[r2SCAN+SOC] GaPd2Mn (Fm-3m): net spin moment = 1.09 μB per atom
[r2SCAN] CuGdO2 (R-3m): net spin moment = 1.75 μB per atom
[r2SCAN+SOC] SnAl3Ta2 (Fmmm): DOS near E_F (about ±0.2 eV) = 0.278 states/eV per atom
[PBEsol] CuRh (P4/nmm): cell volume per atom = 12.6 Å3/atom
[r2SCAN+D3(BJ)-ATM] NbTaAs2P2 (P-1): cell volume per atom = 17.0 Å3/atom
[HSE06] Al4CuMg (C2/m), constrained to the MgAgAl4 lattice: computed bandgap energy = 0.00 eV
[r2SCAN0] CdI2-type HfSe2, -1.2% (0001) biaxial strain: computed minimum direct energy gap = 3.108 eV; vs measured: unstrained HfSe2 (1T, P-3m1): smallest direct gap 2.02 eV (reflectivity)
[vdW-DF3-opt1] Sn3O4 (P21/c): cell volume per atom = 16.4 Å3/atom
[MS-B86bl] Sn2VTa (I4mm), at 3 gigapascals: DOS near E_F (about ±0.2 eV) = 0.840 states/eV per atom, avg. Fermi velocity v_F = 3.108 10⁵ m/s
[LDA] α-FeSi2, -1.6% (001) biaxial strain: DOS near E_F (about ±0.2 eV) = 0.370 states/eV per atom, avg. Fermi velocity v_F = 2.713 10⁵ m/s, elastic strain energy = 8.462 meV atom⁻¹, direction-averaged in-plane stress σ_ip (positive for tension) = -7.179 GPa
[PBEsol+DMFT] AlNiPtLa (R3m): highest long-lived on-site d-electron moment in the paramagnetic (PM) phase = 0.045 μ_B, largest instantaneous d-shell moment m_inst = 0.978 μ_B, QP mass enhancement = 1.091
[HSE06+D3(BJ)] AuO2F6 (P-1), at 2 gigapascals: cell volume per atom = 12.5 Å3/atom; vs measured: AuO2F6 (P-1) at ambient pressure: volume 13.06 Å³/atom (diffraction)